HSE06 run on Lu2Se2S in Immm finished: calculated smallest valence-to-conduction band separation at the same k-point = 2.20 eV, calculated electronic band gap Eg with SOC included = 1.59 eV
r2SCAN run on LaIn3 in Pm-3m finished: V/N = 27.1 Å3/atom
HSE06 run on sulvanite-type Cu3TaS4 finished: calculated energy band gap = 2.93 eV; vs lab value: band gap = 2.75 eV (powder, optical measurement)
r2SCAN with the RPA's correction run on BaSrAuSi3 in Fmmm, neutral Au vacancy finished: RPA-corrected gold vacancy formation energy = 2.11 eV
r2SCAN+rVV10 run on OsPdSb6 in C2/m finished: K0 = 99 GPa
the study of a defect (r2SCAN+rVV10, against HSE06's band edges) run on ordered Sb2Se2.25S0.75 in P-1, no. 2, interstitial K finished: E_form (mid-gap Fermi level, growth conditions favoring the defect) = 1.41 eV, ΔEf of the interstitial (EF at mid-gap, μ of the pure element) = -1.17 eV
r2SCAN+U run on rock-salt CrN in Fm-3m, no. 225 finished: crystallographic density Dx = 6.06 g/cm^3, energy relative to the most stable decomposition products = -368 meV atom⁻¹; vs lab value: density = 6.14 g/cm³ (cubic, theoretical)
r2SCAN+rVV10 run on CuIn5S8 in F-43m, no. 216 finished: ΔEf = -0.75 eV atom⁻¹
r2SCAN+rVV10 run on AuSn5Se4 in I4/m, no. 87 finished: ΔEf = -0.36 eV atom⁻¹
r2SCAN run on Zr4Al3C6 in P63/mmc, no. 194 finished: lowest energy change on exchanging the positions of two dissimilar atoms = 3.21 eV
PBEsol run on Pd5Si in C2/m, no. 12 finished: V/N = 14.2 Å3/atom
r2SCAN run on FeCo4Al in C2/m, neutral Co vacancy finished: change in total supercell magnetisation on introducing a vacancy = -1.85 μ_B
r2SCAN run on β-Nb2C in P-31m, no. 162 finished: total magnetic moment per atom = 0.00 μB per atom
r2SCAN run on delta′-Ti2N in I41/amd, no. 141, neutral N vacancy, N-rich finished: E_f = 4.86 eV
r2SCAN run on YCu5Si3 in Cmcm, no. 63 finished: crystallographic density Dx = 6.22 g/cm^3, energy relative to the most stable decomposition products = 95 meV atom⁻¹, atomization energy per atom = 4.47 eV atom⁻¹, electronic density of states at the Fermi level N(EF) = 0.37 per eV per atom
r2SCAN+rVV10 run on K4Sn3Se8 in Ccce, no. 68 finished: crystallographic density Dx = 4.10 g/cm^3, energy relative to the most stable decomposition products = -1 meV atom⁻¹, atomization energy per atom = 3.32 eV atom⁻¹; vs lab value: K4Sn3Se8 (orthorhombic): density = 4.06 g/cm³ (directly measured density)
r2SCAN run on K2CuNbS4 in Fddd finished: total magnetic moment per atom = 0.00 μB per atom
r2SCAN run on Ta in Im-3m finished: K0 = 204 GPa; vs lab value: bulk modulus = 200 GPa (300 K)
r2SCAN run on La2MoO5 in P4/m, no. 83 finished: shear modulus G = 54 GPa, Young's modulus (Y) = 144 GPa
r2SCAN+U run on MgNiGe2O6 in R3, no. 146, neutral Ni vacancy, Ni-rich finished: E_f = 5.49 eV
r2SCAN run on HfMoNi6 in Pmm2, (100) surface, no spin finished: surface energy per unit area = 2.59 J/m2
r2SCANh run on Ga16BiAs11P4 in I-42m, no. 121 finished: ΔEf = -0.45 eV atom⁻¹
r2SCAN run on MnCo5Al4 in R-3m, no. 166, (10-17) slab finished: work function = 4.54 eV
r2SCAN+U+rVV10 run on orthorhombic CaVO3 in Pnma finished: ΔEf = -2.96 eV atom⁻¹
r2SCAN run on YInO3 in Pnma, no. 62 finished: ΔEf = -2.82 eV atom⁻¹
HSE06 run on CuInSnS4 in P4122, no. 91 finished: calculated smallest valence-to-conduction band separation at the same k-point = 1.91 eV, calculated electronic band gap Eg with SOC included = 1.74 eV; vs lab value: CuInSnS4 (I-4): band gap = 1.4 eV (nanostructure, UV-vis absorption); CuInSnS4 (alloy, Fd-3m): band gap = 1.52 eV (UV-vis-NIR spectroscopy)
r2SCAN run on CuSeO3 in P-1, no. 2 finished: crystallographic density Dx = 4.67 g/cm^3, energy relative to the most stable decomposition products = -5 meV atom⁻¹, atomization energy per atom = 3.78 eV atom⁻¹
PBEsol run on zinc-blende InP in F-43m finished: V/N = 25.4 Å3/atom; vs lab value: volume = 25.41 Å³/atom (diffraction)
r2SCAN+rVV10 run on Ga2Se2S in Imm2, no. 44 finished: crystallographic density Dx = 4.62 g/cm^3, energy relative to the most stable decomposition products = 7 meV atom⁻¹, atomization energy per atom = 3.64 eV atom⁻¹
r2SCAN run on FeSi-type CoSi, native Si interstitial finished: relaxation volume of one Si interstitial = 20.8 Å³, net cell magnetic moment change ΔM for one added Si atom = 0.00 μ_B
RPBE run on Cd2InSb5 in C2/m, (010) surface (remark: relaxed again to a volume 10% larger than its try's) finished: CO adsorption energy (RPBE) = -0.03 eV, COOH adsorption energy (RPBE) = 0.27 eV, CO adsorption energy minus COOH adsorption energy using the RPBE functional = -0.30 eV
r2SCANh run on HgCd2O3 in R-3m finished: total magnetic moment per atom = 0.00 μB per atom